First-principles data

1. Al3CuAg(11-20) slab [P3m1], film thickness 6.3 Å: SCAN work function 4.6 eV
2. orthorhombic SnAg3(1 0 0) slab, film thickness 4.9 Å: PBE+D3 computed band gap 0.0 eV [experiment: bulk SnAg3 (Pmmn): band gap = 0 eV (a metal, no gap)]
3. WMoCa2O8 [I-4]: r2SCAN meta-GGA (remark: doubtful) electron effective mass m* 4.75 m_0
4. half-Heusler HfNiSn [F-43m], (110) surface, 10.8 Å film: DFT (PBE) work function 4.2 eV
5. CrWNb2N2 [P4mm], neutral Nb-on-W antisite (Nb(W)), simulation box of 24 atoms: DFT (PBE) mean outward relaxation of the nearest neighbours around the defect 0.025 angstrom, greatest distance moved by any host atom 0.025 angstrom
6. Al3Ga2As4Sb(11-20) slab [R3m], film thickness 6.2 Å: PET-OMat-S (machine-learned potential) specific surface energy 0.6 J m⁻²
7. 1T-NiTe2 [P-3m1], Pt substituting for Ni, 1 in 9: DFT (PBE) electronic density of states near the Fermi level (within about 0.4 eV) 0.509 states/eV per atom
8. dhcp Al [P63/mmc], neutral Al vacancy (site 1 of 2), 48-atom cell, from the pure elements: PBEsol+D3(BJ) (remark: doubtful: it includes the strain energy of another functional's geometry) E_form 0.9 eV
9. 4H-GaSe, two-dimensional crystal, 1 layer thick: HSE06@PBE VBM depth below vacuum 6.3 eV [experiment: GaSe (P-6m2): ionisation energy = 5.4 eV (ultraviolet photoemission in ultrahigh vacuum)]
10. MoWSTe3 [P3m1], Bi at the Te position (Bi(Te)) (site 1 of 3), 1 of 12 replaced: MACE-MPA-0 (machine-learned potential) (remark: doubtful: it includes the strain energy of another functional's geometry) substitution energy E_sub 1.0 eV
11. ZnCdO2 [P3m1], neutral Cd-on-Zn antisite (Cd(Zn)) (site 2 of 3), 36-atom supercell, elemental reference states: PET-OMat-S+D3(BJ) (machine-learned potential) E_form 0.7 eV
12. ZnCdS2(11-20) slab [R3m], film thickness 8.0 Å: HSE06@PBE electron affinity (EA) 3.9 eV
13. WC-type NbN(11-20) slab, film thickness 8.9 Å: r2SCAN meta-GGA (remark: doubtful: it includes the strain energy of another functional's geometry) specific surface energy 3.2 J m⁻²
14. SrCu2Sb2 [P4/nmm], Cd substituting for Sb (5-fold site), 12.5% Cd: r2SCAN meta-GGA electronic density of states near the Fermi level (within about 0.4 eV) 0.272 states/eV per atom
15. L12 Cu3Au: DFT (PBEsol) unit-cell edge length a 3.731 angstrom, density 12.39 g/cm^3, mean distance to the closest neighbouring atom 2.638 angstrom, smallest interatomic separation 2.638 angstrom [experiment: a = 3.745 Å]
16. SnGe [P21/m], neutral Ge vacancy (V(Ge)) (next to 1 Ge and 3 Sn), simulation box of 24 atoms: revPBE electronic density of states near the Fermi level (within about 0.4 eV) 0.309 states/eV per atom
17. AlGaO3(11-20) slab [R3m], film thickness 9.2 Å: MACE-MPA-0 (machine-learned potential) specific surface energy 1.2 J m⁻²
18. Mo3TiCN(1 0 0) slab [Imm2], film thickness 6.4 Å: DFT-LDA (remark: doubtful: it includes the strain energy of another functional's geometry) specific surface energy 2.7 J m⁻²
19. SnGeSi2O8 [C2]: vdW-DF2 hole effective mass m_h* harmonically averaged over directions 3.111 m_0, mixing energy relative to GeSiO4 and SnSiO4 in the C2221 structure 1.250 meV atom⁻¹
20. SnHf2SiO8 [I-4m2], Bi at the Hf position (Bi(Hf)) (4-fold site), 1 of 4 replaced: DFT (PBE) (remark: doubtful: it includes the strain energy of another functional's geometry) substitution energy E_sub 8.0 eV
21. geikielite (MgTiO3) [R-3], (0001) surface, 13.9 Å film: DFT (PBEsol) specific surface energy 1.1 J m⁻²
22. Sn2PtS4Se2 [C2/m], sheet, 2 layers: r²SCAN+D3(BJ) VBM depth below vacuum 6.4 eV
23. PbInTe2(11-20) slab [R-3m], film thickness 9.0 Å: PET-OMAD-S (machine-learned potential) specific surface energy 0.3 J m⁻²
24. Rh2CuSe4 [I41/amd], neutral Se vacancy (V(Se)), simulation box of 28 atoms: DFT (PBEsol) electronic density of states near the Fermi level (within about 0.4 eV) 0.427 states/eV per atom
25. ZnCdBe2Te3Se(0 1 0) slab [Cm], film thickness 6.2 Å: DFT (PBEsol) mean distance to the closest neighbouring atom 2.371 angstrom, height difference between the highest and lowest nuclei in the film 4.579 angstrom, smallest interatomic separation 2.139 angstrom
26. delafossite CuInO2 [R-3m], Sn substituting for In, 25% Sn: PBE+D3(BJ) computed E_gap (HOMO-LUMO) 0.000 eV
27. Janus SnSSe [P3m1]: HSE06@PBE computed minimum vertical band gap 1.987 eV
28. CuEuO2(11-20) slab [R-3m], film thickness 3.7 Å: PET-OMat-S (machine-learned potential) specific surface energy 0.6 J m⁻²
29. cubic GaN(1 1 0) slab, film thickness 11.1 Å: DFT (PBEsol) VBM depth below vacuum 5.8 eV [experiment: GaN (P63mc): ionisation energy = 7.5 eV (p-type; sum of electron affinity and band gap)]
30. Ge-IV(1 1 0) slab, H-capped slab of thickness 4.9 Å: DFT (PBEsol) VBM depth below vacuum 4.8 eV
31. CdZnBe2Se3Te [Pmm2]: r²SCAN+D3(BJ) E_form -0.7 eV atom⁻¹
32. Al2Ga3PSb4 [Cm]: PBE+D3 (remark: doubtful: it includes the strain energy of another functional's geometry) E_form -0.2 eV atom⁻¹